formula & space group & case & theory & remark & result & expt. \\
\hline
Li$_{3}$Fe$_{4}$SnO$_{8}$ & P$\bar{1}$ & - & PBE+U & - & net spin moment 0.06 μ_B/atom & - \\
LiNbO$_{3}$ & C2/m & uniaxially strained by +1% along [010] & r2SCAN+rVV10 & - & computed smallest valence-to-conduction band gap at the same k-point 4.019 eV & unstrained LiNbO3 (R3c): smallest direct gap = 4.3 eV (single crystal, 298 K, direct transition) \\
TaPF & P3m1 & uniaxially strained by -1% along [1$\bar{1}$00] & PBE+D3(BJ) & - & volume 16.4 Å^3/atom & - \\
VCo$_{3}$N & Pm$\bar{3}$m & - & GGA-PBEsol & - & net spin moment 0.94 μ_B/atom & - \\
B1 CsCl & - & - & GW (G0W0@PBE) & - & computed bandgap 7.55 eV & CsCl (Pm-3m): band gap = 8.3 eV \\
Ti$_{3}$Ta$_{3}$Al$_{2}$C$_{4}$ & P$\bar{3}$m1 & - & LDA & - & N(E) within ~0.4 eV of E$_{F}$ 0.316 states/eV per atom & - \\
Mg$_{2}$ScTaO$_{6}$ & P4/mmm & - & GGA-PBEsol & - & CBM effective mass 0.30 m_0 & - \\
Ga2TeSe & R3m & at 3 GPa & MACE-MPA-0+D3(BJ) (machine-learned potential) & - & volume 25.0 Å^3/atom & - \\
Li$_{2}$NbVO$_{6}$ & R3 & - & SevenNet-l3i5 (machine-learned potential) & without LO-TO splitting & highest-frequency Γ mode without LO–TO splitting 755 cm⁻¹ & - \\
SrCeO$_{3}$ & P3m1 & under biaxial strain of +2.4% in the (0001) plane & GGA-PBE & - & a-axis lattice constant 3.954 angstrom; length of lattice vector c 5.927 angstrom; ρ$_{calc}$ 5.705 g/cc; average nearest-neighbor distance ⟨d$_{NN}$⟩ 2.321 angstrom; smallest first-neighbour distance of strontium 2.445 angstrom; longest Sr–neighbour distance in the first coordination sphere 2.843 angstrom & unstrained SrCeO3 (monoclinic perovskite): density = 5.765 g/cm³ (theoretical density) \\
InGa$_{2}$AlP$_{4}$ & Cm & under biaxial strain of +2% in the (010) plane & HSE06@PBE & - & computed bandgap 1.84 eV & - \\
AlB2-type TiB$_{2}$ & - & - & SevenNet-0 (machine-learned potential) & - & volume 8.6 Å^3/atom & volume = 8.55 Å³/atom (diffraction) \\